Computed values

r2SCAN+rVV10 predicts that KOH (caustic potash) in Cmc21 has an average volume per atom of 13 Å³/atom. Measurements on KOH (P21/c) find a volume of 14.04 Å³/atom (diffraction).